{"compound": "Ge₂Bi₂Se₅", "space_group": "Cm", "method": "PET-OMat-S (machine-learned potential)", "average volume per atom [Å3/atom]": 28.6}
{"compound": "ZrTi₂N₃", "space_group": "P3̄m1", "method": "PET-OMat-S (machine-learned potential)", "average volume per atom [Å3/atom]": 10.5}
{"compound": "ordered Cd₀.₅Zn₀.₅Se", "space_group": "P3m1", "method": "DFT (PBE)", "average volume per atom [Å3/atom]": 26.5}
{"compound": "anatase-type ZrO₂", "experiment": "ZrO2 (P21/c): volume = 11.88 Å³/atom (diffraction)", "method": "DFT (r2SCAN)", "average volume per atom [Å3/atom]": 14.4}